First-principles data

Li2CuSb (F-43m) by HSEsol -> computed least direct gap 1.92 eV, density 5.40 g/cm³, energy above competing phases -8 meV/atom
rhombohedral LaGaO3 (R-3c) by HSE -> computed least direct gap 5.62 eV, density 7.25 g/cm³, energy above competing phases 17 meV/atom; vs experimental value: LaGaO3 (Pnma): band gap 4.4 eV; LaGaO3 (perovskite, Pnma): density 7.208 g/cm³ (from unit-cell volume)
rhombohedral perovskite Br3CsGe by HSE -> computed least direct gap 1.89 eV
double perovskite Na2O6TeTi by r²SCANh -> computed least direct gap 3.52 eV, density 4.89 g/cm³
LuNO2Th (No. 156) by HSE -> computed least direct gap 4.84 eV, density 10.37 g/cm³, energy above competing phases 228 meV/atom
CuTe3TlZr (No. 63) by HSEsol -> computed least direct gap 0.39 eV, density 7.52 g/cm³, energy above competing phases -13 meV/atom
ordered GaAs0.25P0.75 (No. 121) by HSE -> computed least direct gap 2.20 eV
thortveitite-type As2Mg2O7 (No. 12) by HSE -> computed least direct gap 5.56 eV
AlAsO3 (No. 148) by HSE -> computed least direct gap 5.73 eV
BiOF (P31m) by HSE -> computed least direct gap 2.60 eV; vs experimental value: BiOF (P4/nmm): band gap 3.93 eV (powder, diffuse reflectance)
NNaZn (No. 67) by r²SCANh -> computed least direct gap 2.18 eV, density 3.79 g/cm³
OsPTe (No. 14) by HSE -> computed least direct gap 1.58 eV
Al2H8Mg (No. 5) by HSE -> computed least direct gap 3.85 eV
full-Heusler AlFe2Ta by HSE -> computed least direct gap 1.79 eV
BeB2S4 (I-42m) by HSE -> computed least direct gap 2.67 eV
Br3CoCs (No. 194) by r²SCAN+U+rVV10 -> computed least direct gap 2.65 eV
AgNbRb2S4 (No. 70) by HSE -> computed least direct gap 2.87 eV
NaO2Ta (No. 160) by HSE -> computed least direct gap 2.78 eV
Mn2O6TiV (No. 1) by r²SCAN+U -> computed least direct gap 1.44 eV
V2SiO6 (Fdd2) by r²SCAN+U -> computed least direct gap 1.71 eV
Cs4Fe2S5 (No. 2) by HSE -> computed least direct gap 2.85 eV
Ag2BaSe4Sn (No. 23) by HSE -> computed least direct gap 1.12 eV
LaMoBO6 (P21) by HSE -> computed least direct gap 5.56 eV
ClDyO3Ti (No. 12) by HSE (remark: 4f levels left out) -> computed least direct gap 4.96 eV